Simulation summary

Task: estimate the r2SCAN+rVV10 result for Rb2BaTe2 (space group P-3m1).
Answer: mean atomic volume 45.9 Å³ per atom

Q: What does GGA-PBE give for BaLa4Y5 (space group P63/mmc, #194) (no spin)?
A: The mean atomic volume is 36.0 Å³ per atom.

Task: estimate the r²SCAN result for ThCo2Si2 (space group I4/mmm, #139).
Answer: mean atomic volume 15.7 Å³ per atom

Q: What does r²SCAN give for ThRhSi3 (space group I4mm, #107)?
A: The mean atomic volume is 17.6 Å³ per atom.

Q: What does r²SCAN give for Rb2SrCl4 (space group I-42d, #122)?
A: The mean atomic volume is 29.9 Å³ per atom.

Q: What does r²SCAN give for BaFeO3 (space group R3m, #160)?
A: The mean atomic volume is 13.0 Å³ per atom.
In the lab, it shows a volume of 13.08 Å³/atom (293 K, diffraction).

Task: estimate the r²SCAN result for GdB2C2 (space group P4/mbm, #127).
Answer: mean atomic volume 10.5 Å³ per atom

Task: estimate the r²SCAN result for Ti3AlC2 (space group P63/mmc).
Answer: mean atomic volume 12.7 Å³ per atom

Task: estimate the r²SCAN result for Cd2BeTe3 (space group Imm2).
Answer: mean atomic volume 30.5 Å³ per atom

Task: estimate the r²SCAN result for K4Na6Ba2O7 (space group P-3m1, #164).
Answer: mean atomic volume 18.0 Å³ per atom

Q: What does r²SCAN give for BaNi2Ga3 (space group Cmcm, #63)?
A: The mean atomic volume is 17.7 Å³ per atom.

Task: estimate the GGA-PBE result for RhSi2 (space group Fm-3m).
Answer: mean atomic volume 15.3 Å³ per atom

Task: estimate the r²SCAN result for NaAl(CO3)2 (space group R-3, #148).
Answer: mean atomic volume 9.7 Å³ per atom

Task: estimate the r²SCAN result for Pd5P (space group Cmcm, #63).
Answer: mean atomic volume 14.6 Å³ per atom

Q: What does r²SCAN give for TiCuHg2 (space group Fm-3m) (no spin)?
A: The mean atomic volume is 17.2 Å³ per atom.

Task: estimate the r²SCAN result for ZnRh2O4 spinel.
Answer: mean atomic volume 11.0 Å³ per atom
In the lab, it shows a volume of 11.12 Å³/atom (diffraction).

Q: What does r2SCAN+rVV10 give for NaLaSiSe4 (space group Ama2, #40)?
A: The mean atomic volume is 25.9 Å³ per atom.

Task: estimate the r2SCAN+rVV10 result for CrVSe2Cl2 (space group Pmm2, #25).
Answer: mean atomic volume 21.6 Å³ per atom

Task: estimate the r2SCAN+rVV10 result for ThSiTe (space group I4/mmm).
Answer: mean atomic volume 26.6 Å³ per atom

Q: What does r²SCAN give for Pr4PtP3 (space group Pm-3m)?
A: The mean atomic volume is 26.6 Å³ per atom.

Q: What does r²SCAN give for Rh2Pt3Ga (space group C2/m, #12)?
A: The mean atomic volume is 14.6 Å³ per atom.

Q: What does r2SCAN+rVV10 give for pyrite-type PtSb2 (space group Pa-3, #205)?
A: The mean atomic volume is 22.7 Å³ per atom.
Measurements on PtSb2 (Pa-3) find a volume of 22.28 Å³/atom (diffraction).

Task: estimate the r²SCAN result for rock-salt BaS (space group Fm-3m).
Answer: mean atomic volume 33.2 Å³ per atom
Experimentally, it has a volume of 32.58 Å³/atom (diffraction).

Task: estimate the r2SCAN+rVV10 result for ThP2 (space group P21/m, #11).
Answer: mean atomic volume 22.1 Å³ per atom

Task: estimate the r²SCAN result for ZrTa4B10 (space group P-6m2).
Answer: mean atomic volume 9.8 Å³ per atom

Q: What does GGA-PBE give for L12 Cu3Au?
A: The mean atomic volume is 13.5 Å³ per atom.
In the lab, it shows a volume of 13.08 Å³/atom (diffraction).

Task: estimate the r2SCAN+rVV10 result for Cd2Ge5Se12 (space group I-4, #82).
Answer: mean atomic volume 27.3 Å³ per atom

Task: estimate the r2SCAN+rVV10 result for Au2InGa2Sn (space group R3m, #160).
Answer: mean atomic volume 21.3 Å³ per atom

Q: What does r2SCAN+rVV10 give for LuCl3 (space group Cmcm, #63)?
A: The mean atomic volume is 22.9 Å³ per atom.

Q: What does r2SCAN+rVV10 give for RbK3S4 (space group P-3m1, #164)?
A: The mean atomic volume is 30.4 Å³ per atom.

Q: What does GGA-PBE give for γ′-Ni3Al (no spin)?
A: The mean atomic volume is 11.3 Å³ per atom.

Task: estimate the r²SCAN result for LuAgGe (space group P-62m, #189).
Answer: mean atomic volume 19.6 Å³ per atom